DFT results

PtCu3Al4 (No. 229) | HSE06 | incompressibility: 144 GPa
C18H12N4 (No. 2), +3% (001) biaxial strain, out-of-plane dimension fixed | DD-r2SCANH | calculated band gap: 3.44 eV
Nb2MoWPt2Al10 (No. 42), at 2.5 gigapascals | r2SCAN | calculated band gap: 0.00 eV
Fe4IrMnSi2 (No. 115) | PET-OMat-S (machine-learned potential) | elastic modulus C44: 116.7 GPa | Poisson's ratio νH in the Hill approximation: 0.322 | speed of sound (longitudinal, polycrystalline): 5.650 km s⁻¹ | S-wave velocity of the polycrystalline material: 2.894 km s⁻¹ | θD from the mean sound velocity: 425.8 K
Ti2MoGe2Si4 (C222) | AM05 | calculated band gap: 0.00 eV
Ta2Zn2C (No. 166), using the Ta2Au2C cell parameters | PBEsol | calculated band gap: 0.00 eV
SrMgF4 (No. 88) | r2SCAN | calculated band gap: 7.65 eV
L12-ordered Fe3Pt | RPA@PBEsol (remark: doubtful: it includes the strain energy of another functional's geometry) | formation enthalpy: -0.16 eV atom⁻¹
TiRu2MoN4 (P-3m1), at 3 GPa | LAK | calculated band gap: 0.00 eV
InTe (No. 221) | MS0 | volume per atom: 27.4 Å³ per atom; vs experiment: InTe (Fm-3m): volume 29.22 Å³/atom (diffraction)
Ba4Pd (No. 221) | r2SCAN | N(E) within ~0.2 eV of EF: 0.802 states/eV per atom | polycrystalline shear modulus in the Voigt-Reuss-Hill approximation: 8.21 GPa | Young's modulus E in the Hill approximation: 20.73 GPa | elastic modulus C11: 25.58 GPa | elastic modulus C12: 9.08 GPa | elastic modulus C44: 8.18 GPa
Mg3Dy (Fm-3m) | PBEsol (remark: not the ground state) | calculated band gap: 0.00 eV
Pb4CdS4Te (I4/m), -0.5% uniaxial strain along [100] | PBEsol | volume per atom: 26.0 Å³ per atom
Ba2ZrS2Te2 (I4/mmm), -3% uniaxial strain along [001] | mBEEF | E(ε) − E(0): 6.531 meV per atom | uniaxial stress (tension positive): -2.143 GPa
YIrP (P-6m2) | PET-OMat-S (machine-learned potential) | elastic modulus C44: 47.56 GPa | Poisson's ratio νH in the Hill approximation: 0.369 | speed of sound (longitudinal, polycrystalline): 4.624 km s⁻¹ | S-wave velocity of the polycrystalline material: 2.108 km s⁻¹ | θD from the mean sound velocity: 265.1 K
Ba2IrHgN (P4/mmm) | MACE-MPA-0 (machine-learned potential) (remark: without LO-TO splitting) | ω_max(Γ): 436 cm^-1